Simulation summary

The (110) facet of ordered Ge0.25Si0.75 (Pmma) (6.9 Å film, hydrogen-capped) was studied in SCAN, where its EA equals 3.50 eV.
Within PBE+D4, the (100) surface of β-Ga2O3 (C2/m) (6.1 Å film) is found to have an EA of 5.12 eV. Experimentally, it has an electron affinity of 4 eV (single crystal, (100) face, photoemission spectroscopy).
A substitutional phosphorus dopant (PC) in a sheet of C (carbon) (1 in 54) was studied in PBE (remark: doubtful), where its substitution energy E_sub equals 2.75 eV.
Within HSE06@PBE, silicon at the antimony position (SiSb) in paraelectric antimony sulphoiodide (1 in 8) is found to have a theoretical widest DOS gap near the Fermi level E_F of 1.363 eV, a theoretical energy gap between occupied and unoccupied states of 1.363 eV, a net spin magnetisation per cell of 1 μB and a largest local spin magnetic moment μ_spin of 0.238 μB. Measurements on undoped SbSI (paraelectric, Pnma) find an optical gap of 1.95 eV (300 K, optical absorption edge).
Within CHGNet 0.3.0 (machine-learned potential), the (001) surface of GaAlS3 (C2/m) (20.6 Å film) is found to have a surface formation energy of 0.41 J/m².
BiSbS2Br2 (Pmn21) was studied in PBE+D3(BJ), where its mass per unit volume equals 5.810 g/cm3, its average nearest-neighbor distance equals 2.716 Å, its a-axis lattice constant equals 3.976 Å, its lattice parameter b equals 8.149 Å, its c equals 9.785 Å and its mean interatomic distance between antimony and its 5 nearest neighbouring atoms equals 2.766 Å.
Within r2SCAN, the (110) facet of Ru2Co3Si5 (P4/mmm) (6.1 Å film) (remark: doubtful: it includes the strain energy of another functional's geometry) is found to have a surface formation energy of 1.16 J/m².
Within PET-MAD-S 1.6 (machine-learned potential), Ga2S3 (digallium trisulfide) (Imm2) is found to have a V/N of 21.9 Å^3/atom. Experiment gives Ga2S3 (Cc) a volume of 21.34 Å³/atom (294 K, diffraction).
Within LDA, a neutral N interstitial in B2 RuAl (Pm-3m) (32-atom cell) is found to have a density of electronic states g(E) within roughly 0.4 eV on either side of the Fermi level of 0.674 states/eV per atom.
Within PBEsol, Al2In2PAs3 (Amm2) is found to have a V/N of 24.7 Å^3/atom.
Within HSE06@PBE, a freestanding sheet of α-stannous sulfide (Pnma) (1 layer) (remark: doubtful) is found to have a theoretical energy band gap of 2.14 eV. In experiments on SnS (orthorhombic monolayer, Pnma), the optical gap is 1.4 eV (monolayer, UV-visible absorption).
Within mBJ, indium at the silicon position (InSi) in β-trisilicon tetranitride (P63/m) (1 in 12) is found to have a net spin magnetisation per cell of 0.999 μB and a largest local spin magnetic moment μ_spin of 0.351 μB.
A freestanding sheet of CdCl2-type cadmium dibromide (R-3m) (3 layers) was studied in HSEsol, where its theoretical lowest direct band-gap energy E_dir equals 4.098 eV. Measurements on bulk CdBr2 (R-3m) find an optical gap of 4.96 eV (lowest exciton absorption band).
Within r2SCAN+rVV10, the (11-20) facet of ordered Zn0.5Hg0.5Te (R3m) (4.5 Å film) is found to have an IP of 5.51 eV.
A sheet of Al2GaSe2S was studied in PBE0@PBE, where its EA equals 3.28 eV.
The (11-20) facet of ScZn2Te3H (P-6m2) (7.8 Å film) was studied in AM05 (remark: doubtful: it includes the strain energy of another functional's geometry), where its surface formation energy equals 0.22 J/m².
A neutral hydrogen interstitial defect (H_i) in Ru11Rh (Amm2) (36-atom cell) was studied in PBEsol, where its density of electronic states g(E) within roughly 0.4 eV on either side of the Fermi level equals 0.780 states/eV per atom.
Within LDA, Ga2AsBi (R3m) is found to have a density of electronic states g(E) within roughly 0.4 eV on either side of the Fermi level of 0.126 states/eV per atom.
Niobium at the lutetium position (NbLu) in Lu2CoAl8 (Cmmm) (1 in 6) was studied in PBEsol, where its substitution energy E_sub equals 0.64 eV.
WN (tungsten mononitride) (P63/mmc) was studied in r2SCAN+rVV10, where its density of electronic states g(E) within roughly 0.4 eV on either side of the Fermi level equals 0.307 states/eV per atom.
YSc2In2N5 (R-3m) was studied in HSEsol, where its theoretical widest DOS gap near the Fermi level E_F equals 2.392 eV and its theoretical energy gap between occupied and unoccupied states equals 2.392 eV.
Within PET-OMat-S (machine-learned potential), the (110) facet of zinc-blende aluminium arsenide (F-43m) (18.2 Å film) is found to have a surface formation energy of 0.71 J/m².
Within MACE-MPA-0 (machine-learned potential), SnSiGe2 (R3m) is found to have an E_form of 0.08 eV/atom.
Within SevenNet-0 (machine-learned potential), antimony at the tin position (SbSn) in shandite-type Co3InSnS2 (1 in 4) is found to have a substitution energy E_sub of 0.17 eV.